Calculated properties

compound & space group & case & experimental value & method & remark & result \\
\hline
cubic Ca$_{2}$H$_{6}$Os & Fm$\bar{3}$m & -1% (110) biaxial strain & - & DFT-PBE & - & lowest Γ-point phonon frequency excluding acoustic modes (imaginary reported as negative) 163.3 cm^-1 \\
w-AlN & - & -1.5% (11$\bar{2}$0) biaxial strain & unstrained AlN (P63mc): volume = 10.43 Å³/atom (diffraction) & DFT-PBE & - & volume per atom 10.4 Å³/atom \\
orthorhombic ordered Hf$_{0.5}$Zr$_{0.25}$Ti$_{0.25}$N & Cmmm & [001], [010] shear strain component = +3.6% & - & WC & - & D(E) averaged from about 0.2 eV below to about 0.2 eV above E$_{F}$ 0.356 states/eV per atom \\
rhombohedral AgNbO$_{6}$W & R3 & - & - & SevenNet-0 (machine-learned potential) & - & elastic constant C$_{11}$ 145.2 GPa; elastic constant C$_{12}$ 84.25 GPa; elastic constant C$_{13}$ 75.29 GPa; elastic constant C$_{33}$ 173.0 GPa; elastic constant C$_{44}$ -9.65 GPa \\
zinc-blende SZn & F$\bar{4}$3m & +3% biaxial strain parallel to (001), zero out-of-plane strain & unstrained SZn (F-43m): highest zone-centre phonon = 278 cm⁻¹ (at 16 K, by Raman scattering) & DFT-PBE & without LO-TO splitting & highest-frequency Γ mode without LO–TO splitting 236 cm^-1 \\
monoclinic ordered AuIn$_{0.5}$Ga$_{0.5}$O$_{2}$ & C2/m & - & - & HSEsol & - & calculated direct gap E$_{g}$,dir 1.167 eV \\
hexagonal ordered Al$_{0.25}$Ga$_{0.75}$BNSb & P$\bar{6}$m2 & - & - & PET-OMAD-S+D3(BJ) (machine-learned potential) & - & lowest Γ-point phonon frequency excluding acoustic modes (imaginary reported as negative) -282.4 cm^-1 \\
monoclinic PtSi$_{4}$Ti$_{3}$ & Pm & uniaxial strain ∥ [001]: -3% & - & DFT-PBE & - & calculated energy band gap 0.00 eV \\
rhombohedral ordered HgSe$_{0.25}$Te$_{0.75}$ & R3m & uniaxial strain ∥ [0001]: +0.5% & - & DFT-PBE & - & strain energy per atom 0.126 meV per atom; uniaxial stress σ (positive in tension) 0.247 GPa \\
orthorhombic AlAs$_{3}$BGa & C222$_{1}$ & - & - & WC & doubtful: it includes the strain energy of another functional's geometry & formation energy -0.16 eV/atom \\
Ce3TaO6Cl3 & P63/m & +0.8% biaxial strain in the (0001) plane & unstrained Ce3TaO6Cl3 (P63/m): volume = 15.49 Å³/atom (diffraction) & DFT-PBEsol & - & volume per atom 15.1 Å³/atom \\
orthorhombic Si$_{8}$W$_{3}$Zr & Amm2 & - & - & DFT-PBE & - & formation energy -0.12 eV/atom \\